Calculated properties

With AM05, we obtain for Fe3NiSbAs7 (space group #6) a magnetization M of 0.07 μB/atom.

With LDA, we obtain for the (110) facet of IrMn intermetallic (space group #123) (9.2-Å-thick slab) (remark: doubtful) a magnetization M of 0.98 μB/atom.

With PBE+D3(BJ), we obtain for a two-dimensional structure of V2CO2 (space group #119) (layer number N = 1) a magnetization M of 0.15 μB/atom.

With GGA-PBE, we obtain for RhCo2 intermetallic (space group #164) a magnetization M of 1.38 μB/atom.

Calculations on MnFeSSe (space group Pmm2) with LDA (remark: doubtful) yield a magnetization M of 0.35 μB/atom.

Calculations on a (100)-cut slab of Fe4Co intermetallic (slab thickness ca. 11 Å, Miller indices {211} referred to the underlying cubic lattice) with GGA-PBEsol yield a magnetization M of 2.44 μB/atom.

With GGA-PBE, we obtain for the (110) facet of Co (space group #225) (3.7-Å-thick slab) a magnetization M of 1.80 μB/atom.

With GGA-PBE, we obtain for a (110)-cut slab of CoFe intermetallic (thickness ~12 Å, Mn replacing the outermost Fe atoms) a magnetization M of 2.33 μB/atom.

Calculations on Fe3Ni2 intermetallic (space group #71) with GGA-PBE yield a magnetization M of 1.82 μB/atom. Experiment gives Fe0.6Ni0.4 (alloy, Fm-3m) a saturation moment per atom of 1.78 μB (magnetisation).

With GGA-PBEsol, we obtain for FeCo2Ni5 intermetallic (space group #6) a magnetization M of 1.11 μB/atom.

Calculations on Pr (space group #225) with revPBE yield a magnetization M of 1.87 μB/atom.

With HSE, we obtain for the erbium vanadium oxide ErVO4 (space group #141) a magnetization M of 0.50 μB/atom.

Calculations on the (11-20) facet of sodium chromium selenide NaCrSe2 (space group #166) (7.4-Å-thick slab) with LDA yield a magnetization M of 0.75 μB/atom.

With AM05, we obtain for Mn3Au3Sn2 (space group Amm2) a magnetization M of 1.44 μB/atom.

With r²SCAN+D3(BJ), we obtain for 1T-VTe2 a magnetization M of 0.43 μB/atom.

With LDA, we obtain for the (100) surface of TiNbO4 (space group I-4m2) (5.9 Å film) a magnetization M of 0.00 μB/atom.